According to r²SCAN+rVV10, MnSn3O8 (P2/c) has an atomic volume of 11.0 Å^3/atom.
At the r²SCAN level, Mn2AlSi2 (C2/m) (treated as non-magnetic) shows an atomic volume of 12.7 Å^3/atom.
At the rev-vdW-DF2 level, Pd2WTe6 (P-31m) shows an atomic volume of 25.6 Å^3/atom.
At the r²SCAN+rVV10 level, Y2ZnSe4 (P6_3mc) shows an atomic volume of 26.8 Å^3/atom.
At the r²SCAN+rVV10 level, CdS (Imm2) shows an atomic volume of 27.5 Å^3/atom. When CdS (F-43m) is measured, the volume is 24.81 Å³/atom (diffraction).
According to r²SCAN, Ba3Nb6Si4O26 (P-62m) has an atomic volume of 14.0 Å^3/atom. When it is measured, the volume is 14.19 Å³/atom (diffraction).
At the r²SCAN level, CdZnSeS (Pca21) shows an atomic volume of 24.0 Å^3/atom.
At the r²SCAN level, RhIrB2 (Pmma) shows an atomic volume of 11.1 Å^3/atom.
At the r²SCAN level, BaSr4Sc10Zr10Sb10S5 (I4/m) shows an atomic volume of 24.4 Å^3/atom.
According to r²SCAN+rVV10, MgInSnAs3 (Imm2) has an atomic volume of 27.7 Å^3/atom.
According to r²SCAN, Pd15CuBeBi7 (P1) has an atomic volume of 17.9 Å^3/atom.
At the r²SCAN level, MnNi8Zn3N3 (Pmmm) shows an atomic volume of 10.6 Å^3/atom.
At the r²SCAN level, Ni13Cu2Ge5 (P4/m) shows an atomic volume of 11.2 Å^3/atom.
According to r²SCAN+U+rVV10, Co16MoO4(TeO6)4(TeO3)3 (P1) has an atomic volume of 12.2 Å^3/atom.
At the r²SCAN level, Sr4PdO5 (I4/m) (treated as non-magnetic) shows an atomic volume of 15.8 Å^3/atom.
At the r²SCAN+rVV10 level, KLaCo3Ge3 (P4/nmm) shows an atomic volume of 19.0 Å^3/atom.